{"compound": "TaInCa2O6", "space_group": "I4/m, tetragonal", "system": "on the lattice of Sr2InTaO6", "method": "HSE06@PBE", "computed band gap [eV]": 5.37}
{"compound": "SnHfO4", "space_group": "Cmmm, orthorhombic", "method": "PET-OMat-S (machine-learned potential)", "volume [Å³/atom]": 12.7}
{"compound": "BiCaO3", "space_group": "P21/c, monoclinic", "method": "DFT (PBEsol)", "volume [Å³/atom]": 14.3}
{"compound": "WMoTe4", "space_group": "P-6m2", "system": "+0.8% biaxial strain in the (0001) plane", "method": "HSE06@PBE", "computed smallest direct gap [eV]": 1.371}
{"compound": "AsGaB2N4", "space_group": "Pm", "method": "MACE-MPA-0 (machine-learned potential)", "lowest optical phonon at the zone centre (negative if imaginary) [cm⁻¹]": 138.4}
{"compound": "Te2PbO6", "space_group": "P21/c", "method": "DFT (PBEsol)", "remark": "doubtful", "volume [Å³/atom]": 16.1}
{"compound": "AlIn3Sb2As2", "space_group": "C2, monoclinic", "method": "r2SCAN meta-GGA", "hole mass (harmonic mean over directions) [m_e]": 0.084}
{"compound": "AlN", "system": "-1.6% biaxial strain in the (10-10) plane", "method": "HSEsol", "computed band gap [eV]": 5.45, "expt.": "unstrained AlN (hexagonal, P63mc): band gap 6.0 eV"}
{"compound": "Ti4V4CN7", "space_group": "Amm2", "method": "DFT (PBE)", "density of states within about 0.4 eV of the Fermi level [states/eV per atom]": 0.582, "spin polarisation near the Fermi level [%]": 15.70}
{"compound": "2H-AlP", "method": "r²SCAN+D3(BJ)", "volume [Å³/atom]": 20.3}
{"compound": "GeH", "space_group": "P-3m1, trigonal", "system": "on the lattice of SiH", "method": "r²SCAN+rVV10", "remark": "doubtful: two programs disagree under rev-vdW-DF2", "Poisson's ratio (Hill average)": 0.227}
{"compound": "rhombohedral Ni3S2", "system": "-2.4% uniaxial strain along [11-20], other dimensions held", "method": "WC", "computed band gap [eV]": 0.00, "expt.": "unstrained Ni3S2 (R32): band gap 0 eV (a metal, no gap)"}
{"compound": "Nb3TaAs2N2", "space_group": "Pmm2, orthorhombic", "method": "r2SCAN meta-GGA", "volume [Å³/atom]": 14.2}
{"compound": "Sb3AlAs4", "space_group": "Pmm2", "method": "SevenNet-l3i5 (machine-learned potential)", "formation energy [eV/atom]": -0.05}
{"compound": "Ag2CO3", "space_group": "P21/m, monoclinic", "system": "-2.4% uniaxial strain along [010], other dimensions held", "method": "GW (G0W0 from PBE)", "computed band gap [eV]": 1.77, "expt.": "unstrained Ag2CO3 (monoclinic, P21/m): band gap 2.5 eV"}
{"compound": "InI", "system": "2D slab", "method": "DFT-LDA", "electron affinity [eV]": 2.86}
{"compound": "Ti3NbSi2Ge2", "space_group": "Pmm2, orthorhombic", "system": "+1.6% biaxial strain in the (001) plane", "method": "PET-MAD-S 1.6 (machine-learned potential)", "energy relative to the unstrained cell [meV/atom]": 4.452, "mean in-plane stress, positive in tension [GPa]": 2.927}
{"compound": "CuNiLi2O4", "space_group": "Imma, orthorhombic", "method": "DFT (PBEsol)", "computed band gap [eV]": 0.00}
{"compound": "MoZrS4", "space_group": "P-6m2, hexagonal", "system": "-1.6% biaxial strain in the (0001) plane", "method": "GFN1-xTB (tight binding)", "remark": "doubtful: it relaxed to a cell whose proportions differ from the given one's by over 8%", "lowest optical phonon at the zone centre (negative if imaginary) [cm⁻¹]": 23.87}
{"compound": "CoMnBa2O6", "space_group": "P4/mmm, tetragonal", "method": "r2SCAN meta-GGA", "computed band gap [eV]": 0.00}
{"compound": "PtIrSi2", "space_group": "P21/m, monoclinic", "system": "+0.75% biaxial strain in the (001) plane", "method": "DFT (PBE)", "volume [Å³/atom]": 15.1}
{"compound": "β-cristobalite SiO2", "space_group": "Fd-3m, cubic", "system": "-0.5% biaxial strain in the (111) plane", "method": "DFT (PBEsol)", "lowest optical phonon at the zone centre (negative if imaginary) [cm⁻¹]": -104.6}
{"compound": "LiOH", "space_group": "P4/nmm, tetragonal", "system": "+2% biaxial strain in the (001) plane", "method": "DFT-LDA", "hole mass (harmonic mean over directions) [m_e]": 1.691, "energy relative to the unstrained cell [meV/atom]": 1.553, "mean in-plane stress, positive in tension [GPa]": 1.579}
{"compound": "ZrHf2S6", "space_group": "P-3m1, trigonal", "method": "DFT-LDA", "electron effective mass [m_e]": 0.56}